## trigonal Ga₃Al₃As₂Sb₄ (P3m1, No. 156), (101̄0) in-plane biaxial strain of -1.6%
GGA-PBEsol results
cell volume per atom: 26.4 A^3/atom

## orthorhombic VNO₂F₆ (Cmmm, No. 65), under 1 GPa
PET-OMAD-S+D3(BJ) (machine-learned potential) results
cell volume per atom: 12.0 A^3/atom

## triclinic C₁₄H₁₀N₄O₄ (P1̄, No. 2), under 1 GPa
r²SCAN+D3(BJ) results
cell volume per atom: 9.5 A^3/atom
experimental value: C14H10N4O4 (P-1) at ambient pressure: volume = 10.53 Å³/atom (298 K, diffraction)

## tetragonal TaTiMoPd (P4mm, No. 99)
EAM (force field) results
cell volume per atom: 16.9 A^3/atom

## Ga4AlBAs6 (P3m1)
HSE results
cell volume per atom: 21.3 A^3/atom

## rhombohedral RuCo₂Ni₂Si₁₀ (R3m, No. 160), [0001] axis strained uniaxially by -1.2%
GGA-PBEsol results
cell volume per atom: 13.0 A^3/atom

## rhombohedral NiZrO₃ (R3̄, No. 148)
GGA-PBEsol results
cell volume per atom: 11.1 A^3/atom

## rhombohedral Ti₂V₃Rh (R3̄m, No. 166)
OFR2 results
cell volume per atom: 14.6 A^3/atom

## trigonal Mg₄Cd₄S₇Se (P3m1, No. 156)
HSE results
cell volume per atom: 24.5 A^3/atom

## cubic TlYbBr₃ (Pm3̄m, No. 221)
HSE results
remark: doubtful: two programs disagree under PBEsol
cell volume per atom: 35.6 A^3/atom

## monoclinic AgSn₂InTe₄ (P2/m, No. 10), (100) in-plane biaxial strain of +3%
PET-OMAD-S (machine-learned potential) results
cell volume per atom: 28.9 A^3/atom

## rhombohedral Fe₅Co₂Pt (R3m, No. 160), (0001) in-plane biaxial strain of +1.5%
HSE results
cell volume per atom: 13.0 A^3/atom